| formula | symmetry | case | method | volume [Å³ per atom] | measured |
|---|---|---|---|---|---|
| Cu2BaGeO4 | P-3m1 | - | MACE-MPA-0 (machine-learned potential) | 16.8 | - |
| Ti2IrCu | P21/m | - | PET-OMat-S (machine-learned potential) | 15.0 | - |
| Ru2PtNi | P4/mmm | +1.2% uniaxial strain along [100] | PBEsol | 13.2 | - |
| MoVS4 | P-6m2 | 1.5 GPa | vdW-DF-cx | 16.7 | - |
| cuprite (copper(I) oxide) | - | +1.5% uniaxial strain parallel to [111] | PET-OMat-S (machine-learned potential) | 13.1 | unstrained Cu2O (Pn-3m): volume = 12.97 Å³/atom (diffraction) |
| Pb3Zr2O7 | I4/mmm | - | SevenNet-0 (machine-learned potential) | 15.7 | - |
| cobalt | Fm-3m | +1% uniaxial strain parallel to [111] | MEAM (force field) | 11.1 | unstrained Co (Fm-3m): volume = 11.13 Å³/atom (291 K, diffraction) |
| HfNbC2 | P4/mmm | (001)-plane biaxial strain: +1.5% | PET-OMat-S (machine-learned potential) | 12.2 | - |